First-principles data

Cs4IrS4 (C2/m), +3% uniaxial strain along [100]; PBEsol+SOC (remark: not the ground state); net magnetic moment μ: 0.30 Bohr magnetons per atom
GeC (P3m1); PET-OMat-S (machine-learned potential); wavenumber of the lowest-lying optical phonon at the Brillouin zone centre (negative if imaginary): 99.78 cm⁻¹
ordered Mo0.375W0.625 (Im-3m); MACE-MPA-0 (machine-learned potential); formation energy per atom: 0.00 eV per atom
PtSCl2 (P-1), -1.2% biaxial strain in the (100) plane; vdW-DF-C09 (remark: doubtful: it relaxed to a cell whose proportions differ from the given one's by over 8%); volume per atom: 20.7 Å3/atom
Sb2Se2Te (R-3m), 1 GPa; HSE06+D3; volume per atom: 27.8 Å3/atom [expt.: Sb2Se2Te (R3m) at ambient pressure: volume 28.79 Å³/atom (diffraction)]
LaYNi2Ge4 (Amm2), (001)-plane biaxial strain: +1.5%, cell clamped out of plane; DFT (PBEsol); DOS near EF (about ±0.2 eV): 0.454 states/eV per atom; strain energy per atom: 5.290 meV/atom; direction-averaged in-plane stress σip (positive for tension): 3.158 GPa
NbAlMo6 (P4/mmm), (001)-plane biaxial strain: +4.5%, cell clamped out of plane; M11-L; calculated VBM–CBM gap: 0.00 eV
tetragonal SrSnO3 (I4/mcm), (001)-plane biaxial strain: +3%, cell clamped out of plane; DFT (PBEsol); electron band mass: 0.28 m0
CaNiO2 (P4/mmm); DFT (PBEsol); calculated VBM–CBM gap: 0.00 eV
Sc2Ti2O7 (Fd-3m); DFT (PBEsol); electron band mass: 1.08 m0
Hf4Fe4Au2Rh2AlIn3 (Fmm2); PET-OMat-S (machine-learned potential); volume per atom: 16.5 Å3/atom
Ni5GeSi (P4/mmm); DFT (r2SCAN); formation energy per atom: -0.34 eV per atom
MoMnFeGa (F-43m); RPA@PBEsol (remark: doubtful: it includes the strain energy of another functional's geometry); formation energy per atom: -0.09 eV per atom
Ag2GeS3 (Cmc2_1), +0.8% isotropic strain within the (100) plane; hybrid DFT (HSE06); calculated VBM–CBM gap: 1.70 eV [expt.: Ag2GeS3 (Cmc21): optical gap 2.04 eV (extrapolated as for an indirect gap, at an unstated temperature, by diffuse reflectance, on a polycrystalline sample)]
Al4SiGeS10 (P1); DFT (r2SCAN); electron band mass: 1.00 m0
AgMnTiS4 (Imma), +3% isotropic strain within the (001) plane; MACE-MPA-0 (machine-learned potential); volume per atom: 20.0 Å3/atom
Ga6P4SbAs (C222); GFN1-xTB (tight binding); bulk modulus: 65 GPa
HfZrSnO6 (P3m1); DFT (r2SCAN); crystallographic density Dx: 8.229 g cm⁻³; mean nearest-neighbour distance: 2.185 angstrom; unit-cell edge length a: 3.554 angstrom; cell length c: 8.936 angstrom; average Sn-site bond length (8 nearest neighbors): 2.199 angstrom
Fe2S3 (P2_1/m); PET-OMat-S (machine-learned potential); Hill shear modulus: 46.80 GPa; E_VRH: 114.5 GPa; relative energy vs. the C2/m polymorph: -119.7 meV/atom; polycrystalline Poisson's ratio ν (Hill average): 0.223; polycrystalline P-wave velocity: 5.246 km s⁻¹; vt (polycrystal): 3.132 km s⁻¹
SrCu2PbSb2 (P-3m1); MS-PBEl; volume per atom: 25.4 Å3/atom
Pb2MnWO6 (C2/m); DFT (r2SCAN); average Mn-site bond length (6 nearest neighbors): 2.170 angstrom
Ar (Fm-3m), 4 GPa; G0W0+BSE; binding energy E_bind of the lowest momentum-direct exciton: 1.555 eV; EX (lowest bright state): 12.24 eV; refractive index at 589 nm including excitonic effects: 1.465 [expt.: Ar (solid, Fm-3m) at ambient pressure: exciton binding energy 2.08 eV (20 K, n = 1 exciton, including central cell correction, vacuum ultraviolet reflectance), refractive index 1.291 (at 589 nm, 20 K)]
C23H12F3NO6S4 (P-1), 2 GPa; rVV10; unit-cell edge length a: 7.818 angstrom; unit cell dimension b: 7.289 angstrom; cell length c: 18.14 angstrom; crystallographic density Dx: 1.975 g cm⁻³; mean nearest-neighbour distance: 1.263 angstrom; shortest bond length from O to its first coordination sphere: 1.217 angstrom [expt.: C23H12F3NO6S4 (P-1): a = 7.927, b = 8.443, c = 18.761 Å (single crystal, 300 K, single-crystal X-ray diffraction, on the paper's own axes)]
Fe4RhPd2Ni (P4/mmm); MACE-MPA-0 (machine-learned potential); wavenumber of the lowest-lying optical phonon at the Brillouin zone centre (negative if imaginary): 111.3 cm⁻¹
Na3NbS2Se2 (Cmm2), on the lattice of Ag3NbS2Se2; DFT (PBEsol); mean nearest-neighbour distance: 2.390 angstrom; average Na-site bond length (4 nearest neighbors): 2.531 angstrom
β-tetrathiafulvalene (C6H4S4), 2 GPa; HSE06+D3(BJ) (remark: doubtful: the cell isn't fully relaxed); wavenumber of the lowest-lying optical phonon at the Brillouin zone centre (negative if imaginary): 33.72 cm⁻¹
C6H2F4 (P2_1/c), 6 GPa; PET-OMat-S+D3(BJ) (machine-learned potential); wavenumber of the lowest-lying optical phonon at the Brillouin zone centre (negative if imaginary): 74.29 cm⁻¹
Ti3IrN (Pm-3m); PET-OMat-S (machine-learned potential); polycrystalline P-wave velocity: 5.700 km s⁻¹; vt (polycrystal): 2.599 km s⁻¹; Debye characteristic temperature from elastic data: 365.0 K
GaAl4BP6 (Cm), [010] axis strained uniaxially by +2%; GFN1-xTB (tight binding); volume per atom: 20.1 Å3/atom
Zn3AsCl3 (Pm); DFT (r2SCAN); vt (polycrystal): 1.904 km s⁻¹; Debye characteristic temperature from elastic data: 215.6 K
LuAuSi (P-6m2); DFT (r2SCAN); volume per atom: 19.1 Å3/atom [expt.: volume 18.79 Å³/atom (diffraction)]
SrCu2GeSb2 (P-3m1); hybrid DFT (HSE06); stiffness matrix element C44: 25.06 GPa; polycrystalline Poisson's ratio ν (Hill average): 0.303; polycrystalline P-wave velocity: 3.723 km s⁻¹; vt (polycrystal): 1.980 km s⁻¹; Debye characteristic temperature from elastic data: 231.8 K